Calculated properties

[r2SCAN+D3(BJ)] tetragonal ZnSn2O3 (P4/nmm): V/N = 17 Å3/atom
[DFT-PBE] hexagonal Mn12Sm2P7 (P-6): V/N = 13 Å3/atom
[PET-OMAD-S (machine-learned potential)] Li3AsO4 (Pmn21): V/N = 11 Å3/atom
[DFT-PBE] tetragonal Ti5PbBa4O15 (P4/mmm): V/N = 13 Å3/atom
[DFT-PBE] ilmenite-type zinc metasilicate, uniaxial [1-100] strain of +0.75%: V/N = 9 Å3/atom; vs experiment: unstrained ZnSiO3 (C2/c): volume = 11.05 Å³/atom (diffraction)
[WC] hexagonal manganese monosulfide (MnS) (P63/mmc): V/N = 15 Å3/atom; vs experiment: MnS (F-43m): volume = 21.95 Å³/atom (diffraction)
[SevenNet-0 (machine-learned potential)] Ga3AlO6 (Cm), at 4 GPa: V/N = 10 Å3/atom
[PW91] copper (Cu): V/N = 12 Å3/atom; vs experiment: volume = 11.81 Å³/atom (diffraction)
[DFT-PBE] monoclinic Pb4SSeTe2 (C2/m): V/N = 32 Å3/atom
[r2SCAN+rVV10] Si3Ge3N8 (Cc): V/N = 11 Å3/atom
[r2SCAN+D3(BJ)] rhombohedral Al7PAs6 (R3): V/N = 22 Å3/atom
[DFT-PBEsol] tetragonal Sr2BaGe3O9 (P4/mmm), (110) plane strained biaxially by +1.5%: V/N = 12 Å3/atom
[rev-vdW-DF2] Ge4SSe7 (Pm): V/N = 23 Å3/atom
[GFN1-xTB (tight binding)] rhombohedral SnSi4C3Ge2 (R3m): V/N = 15 Å3/atom
[MACE-MPA-0 (machine-learned potential)] orthorhombic Zn2PbSe3 (Immm): V/N = 23 Å3/atom
[DFT-PBE] trigonal Mn3CdTe4 (P-3m1): V/N = 25 Å3/atom
[PET-MAD-S 1.6 (machine-learned potential)] monoclinic SnGe5 (C2/m), (001) plane strained biaxially by +1%: V/N = 25 Å3/atom
[DFT-PBEsol] spinel mercury thiochromite, uniaxial [001] strain of -2%: V/N = 19 Å3/atom
[DFT-PBEsol] rhombohedral ordered ZnS0.2Te0.8 (R3m), (0001) plane strained biaxially by -1.2%: V/N = 26 Å3/atom
[DFT-r2SCAN] Cu3NbSe2S2 (Cmm2): V/N = 22 Å3/atom
[DFT-PBE] rhombohedral CdPbS2 (R-3m): V/N = 24 Å3/atom
[PET-MAD-S 1.6 (machine-learned potential)] monoclinic SnSi2O6 (C2), (001) plane strained biaxially by +1.6%: V/N = 15 Å3/atom
[EAM (force field)] hcp elemental silver (P63/mmc): V/N = 17 Å3/atom; vs experiment: volume = 17.81 Å³/atom (diffraction)
[PET-OMAD-S (machine-learned potential)] trigonal Mo2WN3 (P-3m1): V/N = 10 Å3/atom
[PW91] cubic platinum monogermanide (PtGe) (P213): V/N = 17 Å3/atom; vs experiment: PtGe (Pnma): volume = 16.14 Å³/atom (diffraction)
[PBE+D3(BJ)] NbMoS4 (P-6m2), +4.5% biaxial strain in the (0001) plane: V/N = 19 Å3/atom
[DFT-PBEsol] orthorhombic ordered NbAs0.5P0.5 (Imm2), uniaxial [001] strain of -0.75%: V/N = 16 Å3/atom
[PBE+D3(BJ)] CuGaS2 (P-6m2): V/N = 20 Å3/atom; vs experiment: CuGaS2 (I-42d): volume = 18.75 Å³/atom (diffraction)
[DFT-PBEsol] AlInNSb (Pmm2): V/N = 20 Å3/atom
[MACE-MPA-0 (machine-learned potential)] SnSiO4 (F-43m), at 1.5 GPa: V/N = 23 Å3/atom
[revTPSS] HfNb7C2N6 (Pmm2), at 15 GPa: V/N = 11 Å3/atom
[PET-OMAD-S (machine-learned potential)] tetragonal hafnium dioxide (HfO2) (P42/nmc), uniaxial [001] strain of +3%: V/N = 11 Å3/atom; vs experiment: unstrained HfO2 (P21/c): volume = 11.53 Å³/atom (diffraction)